In experiments on Ge (Fd-3m), the volume is 22.64 Å³/atom (298 K, diffraction).
Q: What does GFN1-xTB (tight binding) give for β-tin Ge (I41/amd)?
A: The volume is 19.2 Å³ per atom.

Q: What does PBE give for V₅BGe₃ (P6₃/mcm)?
A: The volume is 12.8 Å³ per atom.

Q: What does PET-OMat-S (machine-learned potential) give for PbCaFeTaO₆ (F4̄3m) (P = 12 GPa)?
A: The volume is 11.4 Å³ per atom.

Measurements on Ca2TiSiO6 (Fm-3m) find a volume of 10.17 Å³/atom (diffraction).
Task: estimate the rigid-ion Morse (force field) result for Ca₂TiSiO₆ (P4/mmm).
Answer: volume 10.5 Å³ per atom

Task: estimate the WC result for L12 PtNi₃.
Answer: volume 11.8 Å³ per atom

Task: estimate the PBEsol result for GaAlAsBi (I2₁2₁2₁) (under biaxial strain of -2% in the (001) plane).
Answer: volume 26.4 Å³ per atom

Task: estimate the PET-MAD-S 1.6+D3(BJ) (machine-learned potential) result for PbSc₂TiO₆ (R32) (P = 9 GPa).
Answer: volume 11.8 Å³ per atom

Task: estimate the r2SCAN result for GeSn7 (P-43m).
Answer: volume 33.7 Å³ per atom

Task: estimate the PET-OMAD-S (machine-learned potential) result for BaPtP (P213) (-1.5% uniaxial strain along [111]).
Answer: volume 22.9 Å³ per atom

Task: estimate the r2SCAN result for Ag₂Al₃ (P3̄m1).
Answer: volume 17.6 Å³ per atom

Measurements on HfO2 (P21/c) find a volume of 11.53 Å³/atom (diffraction).
Task: estimate the optB88-vdW result for t-HfO₂.
Answer: volume 11.1 Å³ per atom

Task: estimate the PET-OMat-S+D3(BJ) (machine-learned potential) result for ordered InTe₀.₅Se₀.₅ (R3m).
Answer: volume 32.1 Å³ per atom

Q: What does optB88-vdW give for Sr₂HfZrO₆ (Pmm2) (P = 9 GPa) (remark: doubtful)?
A: The volume is 13.6 Å³ per atom.

Q: What does PBEsol give for Ga₄Al₂N₃P₃ (Cm) (under biaxial strain of -1.5% in the (100) plane)?
A: The volume is 14.9 Å³ per atom.

Task: estimate the r2SCAN result for VNbCP (R3m).
Answer: volume 12.7 Å³ per atom

Task: estimate the LAK result for Y₂AsPS₈ (I4̄m2).
Answer: volume 24.8 Å³ per atom

Experimentally, TlSbO3 (P6322) has a volume of 17.40 Å³/atom (diffraction).
Task: estimate the MACE-MPA-0 (machine-learned potential) result for TlSbO3 (R-3) (remark: doubtful: it relaxed to a cell whose proportions differ from the given one's by over 8%).
Answer: volume 20.1 Å³ per atom

Experiment gives Se (P3221) a volume of 27.26 Å³/atom (diffraction).
Q: What does LDA give for trigonal Se (P3₂21)?
A: The volume is 22.8 Å³ per atom.

Q: What does MACE-MPA-0 (machine-learned potential) give for Ga₃PNSb (Cm)?
A: The volume is 19.7 Å³ per atom.

Task: estimate the Stillinger-Weber (force field) result for Cd₂Zn₂S₃Se (P3m1) (under biaxial strain of -1.5% in the (0001) plane).
Answer: volume 22.6 Å³ per atom

Task: estimate the r²SCAN+D3(BJ) result for GeSnS₃Se (P3m1) (under biaxial strain of -1.5% in the (0001) plane).
Answer: volume 21.6 Å³ per atom

Task: estimate the SCAN result for Ga₄Al₃PAs₆ (R3m) (P = 1.5 GPa).
Answer: volume 22.0 Å³ per atom

Task: estimate the LDA result for Cd₂Al (I4/mmm).
Answer: volume 19.1 Å³ per atom

Experiment gives ScAlO3 (Pnma) a volume of 9.30 Å³/atom (283 K, diffraction).
Task: estimate the MACE-MPA-0 (machine-learned potential) result for ScAlO₃ (Cm).
Answer: volume 11.0 Å³ per atom

Q: What does PBEsol give for In₂Al₄As₄BiP (P3m1)?
A: The volume is 25.3 Å³ per atom.

Q: What does PBE give for GaAlO3 (R3)?
A: The volume is 9.4 Å³ per atom.

Experiment gives AgCl (Fm-3m) a volume of 21.33 Å³/atom (diffraction).
Task: estimate the MACE-MPA-0+D3(BJ) (machine-learned potential) result for rock-salt AgCl (Fm3̄m).
Answer: volume 21.1 Å³ per atom

Q: What does PET-OMat-S (machine-learned potential) give for Pd4GeSi3 (Pm)?
A: The volume is 15.5 Å³ per atom.

Q: What does PET-MAD-S 1.6 (machine-learned potential) give for ordered Zr₀.₅Ti₀.₅Ge (Amm2) (under biaxial strain of +1% in the (001) plane)?
A: The volume is 17.7 Å³ per atom.

Experiment gives unstrained SrRuO3 (Pnma) a volume of 12.08 Å³/atom (diffraction).
Q: What does MACE-MPA-0 (machine-learned potential) give for tetragonal perovskite SrRuO₃ (I4/mcm) (under biaxial strain of -0.8% in the (100) plane)?
A: The volume is 12.5 Å³ per atom.

Task: estimate the MACE-MPA-0 (machine-learned potential) result for ScPb₂NbO₆ (Pmm2).
Answer: volume 14.5 Å³ per atom

Q: What does PBEsol give for ZnCdC₂O₆ (R3̄)?
A: The volume is 10.4 Å³ per atom.